Simulation summary

Nb2MoZn6 [P6_3/mmc], no spin by DFT-r2SCAN -> volume per atom 14 Å^3/atom
Fe3O2F5 [P2_1/c] by r2SCAN+U -> volume per atom 12 Å^3/atom
6H-SrMnO3 by r2SCAN+U -> maximum local moment m_max 2.51 μB, μ0M 0.00 T, FM stabilisation energy against the most favourable competing order -66 meV per magnetic atom; vs observed: SrMnO3 (Pm-3m): ordered moment = 2.6 μB (for Mn, 77 K, neutron diffraction)
CaZnOTe [P63mc] by DFT-HSE06 -> theoretical lowest direct bandgap 2.53 eV
monoclinic InSe by r2SCAN+rVV10 -> bulk modulus K 31 GPa; vs observed: bulk modulus = 44 GPa (equation-of-state fit)
ZnFeO2 [Fdd2] by r2SCAN+U -> volume per atom 12 Å^3/atom
Ti7Co6Cu2Sb8 [Imm2] by DFT-HSE06 -> theoretical fundamental gap including spin–orbit effects 1.03 eV
Ba4O3 [R-3m] by DFT-r2SCAN -> theoretical bandgap energy 0.0 eV
SrB2O3(OH)2 [P2_1] by DFT-HSE06 -> theoretical bandgap energy 7.2 eV
La2Yb2Te5 [Pmc2_1] by r2SCAN+rVV10 -> crystal density 7.17 g cm⁻³, E_hull (compound itself excluded from the hull) 13 meV atom⁻¹, cohesive energy 4.68 eV per atom, electronic density of states at the Fermi level N(EF) 0.40 per eV per atom
YV5Co3 [Pmmm] by DFT-r2SCAN -> E_f -0.1 eV per atom
NiMn4O8 [C2/m] by r2SCAN+U -> bulk modulus K 99 GPa